First-principles data

formula & symmetry & system & functional & remark & result & expt. \\
\hline
Ag & Fm-3m & -0.75% biaxial strain in the (001) plane & DFT (PBEsol) & - & theoretical density 10.79 g/cm³; nearest-neighbor distance averaged over all atoms 2.845 Å; minimum first-shell coordination distance d$_{min}$ of Ag 2.845 Å; maximum distance from Ag to its first-shell neighbors 2.873 Å; ε$_{zz}$ (z normal to the (001) plane) 1.216 % & unstrained Ag (Fm-3m): density = 10.5 g/cm³ (bulk) \\
diamond cubic Si & Fd-3m & at 4.5 GPa & DFT (PBEsol) & - & mean atomic volume 19.2 Å³/atom & Si (Fd-3m) at ambient pressure: volume = 20.02 Å³/atom (298 K, diffraction) \\
cubic aluminum (Al) & #225 & - & DFT (PBE) & - & mean atomic volume 16.5 Å³/atom & volume = 16.41 Å³/atom (diffraction) \\
pyrite-type magnesium ditelluride & - & - & hybrid DFT (HSE06) & - & theoretical smallest valence-to-conduction band gap at the same k-point 1.775 eV & - \\
B1 calcium sulfide & - & ε_[001] = +1%, uniaxial & WC & - & directionally averaged hole effective mass (harmonic mean) 0.475 m0 & - \\
antifluorite lithium selenide & #225 & ε_[111] = +2%, uniaxial & GW (G₀W₀@PBE) & - & theoretical smallest valence-to-conduction band gap at the same k-point 4.985 eV & - \\
tetragonal Sc$_{2}$NiPdSb$_{2}$ & #115 & - & DFT (PBEsol) & - & theoretical density 7.046 g/cm³; nearest-neighbor distance averaged over all atoms 2.648 Å; average distance from Ni to its 8 nearest neighbors 2.638 Å; average distance from Pd to its 8 nearest neighbors 2.707 Å & - \\
hexagonal zinc selenide (ZnSe) & #194 & - & DFT (PBEsol) & - & formation energy per atom -0.39 eV/atom & ZnSe (F-43m): formation enthalpy = -163 kJ/mol (298 K) \\
wurtzite ZnO & P63mc & +2.4% biaxial strain in the (0001) plane & DFT (PBEsol) & - & polycrystalline longitudinal elastic wave velocity v$_{l}$ 5.752 km/s; transverse wave speed c$_{T}$ in a polycrystalline solid 2.697 km/s; Θ$_{D}$ (elastic) 394.3 K & unstrained ZnO (P63mc): longitudinal speed of sound = 6.4 km/s (300 K), Debye temperature = 416 K; unstrained ZnO (wurtzite, P63mc): transverse speed of sound = 2.857 km/s (single crystal, 298 K, Hill average from single-crystal constants, ultrasonic pulse) \\
cubic CdCo$_{2}$Ge & #225 & - & SCAN & - & magnetization M 0.47 μ_B/atom & - \\
hexagonal ordered Ta$_{0.5}$Nb$_{0.5}$C & #187 & - & DFT (PBEsol) & doubtful & ρ(300 K) 79.0 μΩ·cm & - \\
hexagonal TiMoSiC & #186 & - & DFT (r2SCAN) & - & density of states within about 0.2 eV of the Fermi energy 0.326 states/eV per atom & - \\
cubic CaNiF$_{3}$ & #221 & - & DFT (PBE) & - & magnetization M 0.25 μ_B/atom & - \\
spinel magnesium thioaluminate & - & - & DFT (PBEsol) & - & theoretical smallest valence-to-conduction band gap at the same k-point 2.464 eV & MgAl2S4 (Pnma): band gap = 4.33 eV (single crystal, 13 K, optical absorption) \\
cubic LaIn$_{3}$ & #221 & - & PET-OMAD-S (machine-learned potential) & - & formation energy per atom -0.47 eV/atom & formation enthalpy = -49.94 kcal/mol (AuCu3 type, 298 K, DTA) \\
trigonal ordered Ga$_{0.5}$Al$_{0.5}$P & #156 & - & DFT (PBEsol) & - & lowest q = 0 optical phonon frequency ν$_{opt}$ (minus sign if imaginary) 85.68 1/cm; isotropic average of the lattice thermal conductivity tensor at 300 K 49.14 W/(m K); phonon thermal conductivity perpendicular to the c-axis at 300 K 53.74 W/(m K); lattice thermal conductivity κ$_{L}$ along c at 300 K 39.95 W/(m K); mean phonon thermal conductivity κ$_{ph}$ at 300 K, excluding phonon-isotope scattering 50.23 W/(m K) & - \\
hexagonal CaIn$_{2}$ & #194 & - & DFT (PBEsol) & - & theoretical density 5.708 g/cm³; nearest-neighbor distance averaged over all atoms 3.007 Å; lattice parameter a 4.872 Å; cell parameter along the c axis 7.633 Å; mean Ca-site bond distance (CN = 14) 3.470 Å & a = 4.895, c = 7.75 Å (CaIn2 type) \\
K4ZnAsP & R3m & - & PBE+D3 & doubtful & directionally averaged hole effective mass (harmonic mean) 2.084 m0 & - \\
alpha-LiGaO2 & R-3m & - & GW (G₀W₀@PBE) & - & theoretical smallest valence-to-conduction band gap at the same k-point 6.331 eV & LiGaO2 (Pna21): optical gap = 5.6 eV (at an unstated temperature, on a sample made by ion exchange) \\
AuCu3-type Pd$_{3}$Lu & - & - & DFT (LDA) & - & second-order elastic constant C$_{44}$ 95.69 GPa; Hill-averaged Poisson ratio 0.319; polycrystalline longitudinal elastic wave velocity v$_{l}$ 4.558 km/s; transverse wave speed c$_{T}$ in a polycrystalline solid 2.352 km/s; Θ$_{D}$ (elastic) 312.8 K & - \\
tetragonal GaAl$_{3}$Sb$_{2}$As$_{2}$ & #115 & - & DFT (PBEsol) & doubtful & static k value 14.5 & - \\
Cu3Ir & Pm-3m & - & DFT (r2SCAN) & - & mean atomic volume 12.3 Å³/atom & - \\
hexagonal YGa$_{2}$ & #191 & under 2 GPa pressure & DFT (PBEsol) & - & mean atomic volume 19.7 Å³/atom & YGa2 (P6/mmm) at ambient pressure: volume = 21.05 Å³/atom (diffraction) \\
zinc-blende beryllium telluride & - & - & GW (G₀W₀@PBEsol) & - & theoretical smallest valence-to-conduction band gap at the same k-point 4.585 eV & smallest direct gap = 4.2 eV \\
tetragonal TiInN$_{2}$ & #129 & superlattice, 2/2 stacking & PET-MAD-S 1.6 (machine-learned potential) & - & mean atomic volume 11.2 Å³/atom & - \\
rhombohedral ordered Mg$_{0.5}$Zn$_{0.5}$Se & #160 & - & LAK & - & mean atomic volume 25.1 Å³/atom & - \\
face-centered cubic platinum & - & - & DFT (PBEsol) & - & bulk modulus 288 GPa & bulk modulus = 279 GPa \\
tetragonal SrCd$_{2}$Ge$_{2}$ & #139 & - & optB88-vdW & - & density of states within about 0.2 eV of the Fermi energy 0.403 states/eV per atom & - \\
half-Heusler ScPdSb & - & under 6 GPa pressure & PET-OMAD-S (machine-learned potential) & - & mean atomic volume 19.7 Å³/atom & - \\
TiNbC2 & P4/mmm & - & DFT (PBE) & - & mean atomic volume 10.9 Å³/atom & - \\
hexagonal vanadium diboride & - & ε_[11-20] = -0.75%, uniaxial & AM05 & - & mean atomic volume 7.6 Å³/atom & unstrained VB2 (P6/mmm): volume = 7.93 Å³/atom (295 K, diffraction) \\
rhombohedral InAlO$_{3}$ & #160 & (0001) biaxial strain, ε = -2.4% & DFT (PBE) & - & energy difference ΔE with respect to the unstrained lattice 15.25 meV per atom; ⟨σ$_{∥}$⟩ (tension positive) -8.966 GPa & - \\